First-principles data

monoclinic Mo2Ti2C3 (space group C2/m, no. 12), +2.25% biaxial strain in the (001) plane
functional: PBEsol
volume per atom: 11.5 Å³/atom

orthorhombic Sn2Pd (space group Pnnm, no. 58)
functional: HSE06
volume per atom: 22.4 Å³/atom
measured: Sn2Pd (I41/acd): volume = 21.37 Å³/atom (diffraction)

tetragonal Zn2Cu2La (space group I4/mmm, no. 139), +2% biaxial strain in the (110) plane
functional: HSE06
volume per atom: 19.0 Å³/atom

Ta2NbRu3Ni3Cu3 (space group P-1)
functional: r2SCAN
volume per atom: 13.2 Å³/atom

LaYMgAl (space group Imm2)
functional: PET-OMat-S (machine-learned potential)
volume per atom: 26.9 Å³/atom

monoclinic Sn3SiO8 (space group C2, no. 5)
functional: r2SCAN
volume per atom: 21.4 Å³/atom

LaCu2InO4 (space group P-3m1), -1.5% biaxial strain in the (0001) plane
functional: AM05
volume per atom: 15.7 Å³/atom

tetragonal Al3NiCoRu (space group P4mm, no. 99), -1% biaxial strain in the (110) plane
functional: MACE-MPA-0 (machine-learned potential)
volume per atom: 12.3 Å³/atom